Compound	Space group	System	Theory	Result	measured
ZnAl2SnN4	Pc	-	r2SCAN	computed minimum direct band gap 2.40 eV	-
hexagonal Y-Ag-Bi compound Y5AgBi3	P6_3/mcm, hexagonal	Va_Bi (q = 0)	r2SCAN	change in total cell magnetization due to one vacancy 2.87 μB	-
trigonal sodium vanadium oxide Na3V5O14	P31m, trigonal	-	r2SCAN	enthalpy of formation -2.45 eV per atom	-
tetragonal lithium manganese hafnium oxide Li2MnHfO4(001) surface	P4_122, tetragonal	-	r2SCAN+U	surface energy per unit area 0.95 J/m²	-
orthorhombic Sn2Ge7Si6	C222_1, orthorhombic	-	r2SCAN+rVV10	V/N 23.2 A^3/atom	-
triclinic Al8CO4N4	P1, triclinic	-	r2SCAN	V/N 11.1 A^3/atom	-
wurtzite aluminum monophosphide	P6_3mc, hexagonal	-	r2SCAN+rVV10	V/N 20.4 A^3/atom	-
GaNb7O12	P-1	(100) surface	the study of adsorption in HSE06 (starting from r2SCAN's structures)	CO adsorption energy (HSE06) -0.53 eV; H2O adsorption energy (HSE06) -0.89 eV; HSE06 adsorption energy difference (CO minus H2O) 0.37 eV	-
rhombohedral RhIn2Ni4SbO12	R3, rhombohedral	-	r2SCAN+U	ρ_calc 6.72 g/cm³; ΔE vs. competing phases 68 meV per atom; total DOS at the Fermi energy 0.16 per eV per atom	-
cubic calcium ruthenium germanide CaRuGe3	Pm-3n, cubic	-	r2SCAN	ρ_calc 6.52 g/cm³; cohesive energy (E_coh) 4.44 eV per atom; total DOS at the Fermi energy 0.415 per eV per atom	-
MgB12C2	Imma	-	r2SCAN	K0 234 GPa	-
trigonal TiZrScAgTe6(0001) surface	P312, trigonal	-	RPBE	ΔE_H (RPBE) 0.93 eV; energy of adsorption of CO (GGA-RPBE) -0.47 eV; RPBE adsorption energy difference ΔE_H − ΔE_CO 1.40 eV	-
hexagonal sodium gallium silicide NaGaSi	P6_3/mmc, hexagonal	-	PBEsol	G 27 GPa; elastic modulus (E) 65 GPa	-
triclinic Mo14V14O76Te	P1, triclinic	-	HSE06	computed bandgap energy 1.49 eV	-
tetragonal ordered HfGe0.5Si0.5O4	I-4m2, tetragonal	-	HSE06	computed minimum direct band gap 6.87 eV; computed SOC-corrected band gap 6.87 eV	-
CeSi2	P6/mmm	-	r2SCAN	net spin moment 0.00 μ_B/atom	-
NaZr6Co4As7	P3m1	(0001) surface, no spin	r2SCAN	surface energy per unit area 0.52 J/m²	-
tetragonal magnesium cobalt copper antimonide Mg2CoCuSb2	P-4m2, tetragonal	-	r2SCAN+rVV10	enthalpy of formation -0.23 eV per atom	-
Sc5Ge2S3	I4/mmm	(001) surface	r2SCAN	r2SCAN molecular adsorption energy of H2 -0.10 eV	-
triclinic Hf2ON2	P1, triclinic	He_i	r2SCAN	He–host binding energy for a single guest atom -1.25 eV; lattice volume expansion due to a single helium interstitial 2.3 Å^3; Δμ_tot of the cell upon incorporation of a single He atom 0.00 μB	-
ScF3	Pnma	-	r2SCAN	K0 95 GPa	ScF3 (Pm-3m): bulk modulus 60 GPa (powder, high-pressure diffraction in silicone oil)
Rh2As	Fm-3m	-	r2SCAN	G 80 GPa; elastic modulus (E) 213 GPa	-
Ta2Ge2C	P63/mmc	-	r2SCAN	ρ_calc 11.18 g/cm³; cohesive energy (E_coh) 6.56 eV per atom; total DOS at the Fermi energy 0.426 per eV per atom	-
orthorhombic lithium titanium phosphide Li5TiP3	Imm2, orthorhombic	-	HSE06	computed minimum direct band gap 2.38 eV; ρ_calc 1.96 g/cm³; ΔE vs. competing phases 10 meV per atom	-